DFT results

MgCdSn2O6 [R3], biaxially strained by +2% in the (0001) plane, cell otherwise fixed by PBEsol -> mean distance to the closest neighbouring atom 2.099 Å, shortest Mg–neighbor distance in the first coordination shell 2.122 Å, maximum first-shell bond length around magnesium 2.244 Å
SnWSe4 [P2/m] by LDA -> D(E) averaged from about 0.2 eV below to about 0.2 eV above EF 0.387 states/eV per atom
HgMg2STe2 [P3m1] by PBE -> cell volume per atom 31.2 Å³ per atom
Co3Ag2Cu [P3m1], (0001) in-plane biaxial strain of -1.6% by PBE -> cell volume per atom 13.2 Å³ per atom
Mg2SnGeO6 [R3] by MACE-MPA-0 (machine-learned potential) -> formation enthalpy -2.22 eV/atom
CSi3 [R3m] by GFN1-xTB (tight binding) (remark: without LO-TO splitting) -> maximum zone-center phonon frequency (no LO-TO splitting) 636 1/cm
In4GaAlAs6 [P3m1] by PBEsol -> cell volume per atom 26.3 Å³ per atom
Cs2MnGe3O9 [P6_3/m] by PBE+U -> a-axis length 7.221 Å, c 10.43 Å
cubic SrSnO3 [Pm-3m], at 5 GPa by HSE06@PBE -> theoretical band gap Eg 3.53 eV; vs observed: SrSnO3 (Pnma) at ambient pressure: band gap = 3.93 eV
IrFe3 [Cmmm], at 4 GPa by LDA (VWN) -> magnetic moment per atom 2.04 μB per atom
WReS3Se [P3m1] by PBE+D3(BJ) -> formation enthalpy -0.55 eV/atom
In3AlN4 [Cm] by PBEsol -> a-axis length 12.58 Å, unit-cell parameter b 3.417 Å, c 5.938 Å, crystallographic density Dx 6.290 g/cm3, mean distance to the closest neighbouring atom 2.021 Å, angle β between the conventional lattice vectors a and c 117.9 °
CO2 [C2], (001) in-plane biaxial strain of -3% by HSE06@PBE -> theoretical smallest direct gap 10.31 eV
Cr2TiS4 [C2/m], -2% uniaxial strain along [001] by HSE06 -> magnetic moment per atom 0.86 μB per atom
PbZnTe2 [P-4m2] by MACE-MPA-0 (machine-learned potential) -> formation enthalpy -0.30 eV/atom
GaSn [Pm-3m] by PBE -> cell volume per atom 23.7 Å³ per atom
SrCaSi [Pnma], +1% biaxial strain in the (001) plane by r²SCAN -> cell volume per atom 30.7 Å³ per atom; vs observed: unstrained SrCaSi (Pnma): volume = 30.63 Å³/atom (diffraction)
Sc2GaAlN4 [R3m], at 3 GPa by PBE -> lowest zone-center optical phonon frequency (negative if imaginary) 111.7 1/cm, direction-averaged optical dielectric constant 9.051, mean long-wavelength refractive index 3.009
Li2CuO2 [C2/c] by LDA -> crystallographic density Dx 3.763 g/cm3, mean distance to the closest neighbouring atom 1.872 Å, a-axis length 4.720 Å, unit-cell parameter b 9.034 Å, c 4.628 Å, angle β between the conventional lattice vectors a and c 101.8 °; vs observed: Li2CuO2 (Immm): density = 3.68 g/cm³ (single crystal, X-ray diffraction)
GaBP2 [P3m1] by SCAN -> effective mass of electrons 0.31 m_e
LaBiAl2O6 [I-42m], -1.5% strain applied along the [001] axis by PBEsol -> theoretical band gap Eg 2.55 eV
HfSn2S3Se3 [Cm] by HSE06 -> theoretical band gap Eg 1.12 eV
Ge2O3 [Cmcm] by HSE06@PBE -> theoretical band gap Eg 3.40 eV
Pb2TiSiO6 [Fm-3m] by PBEsol -> formation enthalpy -2.24 eV/atom